{"compound": "In2PAs", "space_group": "R3m", "method": "GFN1-xTB (tight binding)", "Hill shear modulus [GPa]": 19.17, "polycrystalline Young's modulus (Hill) [GPa]": 51.99, "total-energy difference E − E_P3m1 [meV per atom]": -6.61, "Poisson's ratio (Voigt–Reuss–Hill average)": 0.356, "calculated Vickers hardness (empirical relation) [GPa]": 2.895, "longitudinal acoustic velocity (polycrystalline average) [km/s]": 4.094}
{"compound": "CdMn3Se4", "space_group": "P3m1", "system": "+1.6% biaxial strain in the (0001) plane", "method": "DFT (PBE)", "strain perpendicular to the (0001) plane [%]": -1.669}
{"compound": "Ti2AgIn", "space_group": "P4mm", "method": "DFT-LDA", "lattice parameter a [Å]": 3.282, "cell parameter along the c axis [Å]": 6.304, "mass density [g/cm³]": 7.785, "avg. NN distance rNN [Å]": 2.774}
{"compound": "InGaN2", "space_group": "P3m1", "system": "(0001)-plane biaxial strain: +1%", "method": "HSE06@PBE", "calculated band gap [eV]": 1.13, "lab value": "In0.5Ga0.5N (alloy, wurtzite, P63mc): band gap = 1.75 eV (film, 295 K, optical absorption)"}
{"compound": "strontium zirconium oxide", "space_group": "Pm-3m", "system": "using the SrTiO3 cell parameters", "method": "GW (G0W0 from PBE)", "calculated smallest valence-to-conduction band gap at the same k-point [eV]": 5.286}
{"compound": "SnZrGe2Se8", "space_group": "Pmm2", "system": "pressurized to 4 GPa", "method": "DFT-LDA", "mean density of states in a window of roughly ±0.4 eV centred on EF [states/eV per atom]": 0.447}
{"compound": "CdZnSSe", "space_group": "P3m1", "method": "Stillinger-Weber (force field)", "V/N [Å³/atom]": 23.8}
{"compound": "HfMoN2", "space_group": "P-3m1", "system": "ε_[1-100] = +1.5%, uniaxial", "method": "r2SCAN meta-GGA", "remark": "doubtful", "average vF [10⁵ m/s]": 3.494}
{"compound": "GeSiCSn", "space_group": "Cm", "system": "(001)-plane biaxial strain: -3%", "method": "DFT (PBE)", "mean density of states in a window of roughly ±0.2 eV centred on EF [states/eV per atom]": 0.106, "strain energy [meV per atom]": 17.64, "mean in-plane stress (negative in compression) [GPa]": -4.977}
{"compound": "Ti3NbSi8", "space_group": "Cm", "method": "PET-MAD-S 1.6 (machine-learned potential)", "formation energy [eV per atom]": -0.53}
{"compound": "B1 zirconium monocarbide", "method": "DFT (PBE)", "mean density of states in a window of roughly ±0.2 eV centred on EF [states/eV per atom]": 0.154, "average vF [10⁵ m/s]": 5.577, "direction-averaged Drude plasma frequency [eV]": 3.148, "directionally averaged resistivity–mean free path product [10⁻¹⁶ Ω m²]": 31.80}
{"compound": "Mg2Cd2Zn3O7", "space_group": "R3m", "method": "SevenNet-0 (machine-learned potential)", "Hill shear modulus [GPa]": 30.98, "polycrystalline Young's modulus (Hill) [GPa]": 84.97, "stiffness matrix element C11 [GPa]": 158.9, "stiffness matrix element C12 [GPa]": 80.31, "stiffness matrix element C13 [GPa]": 78.33, "stiffness matrix element C33 [GPa]": 206.9}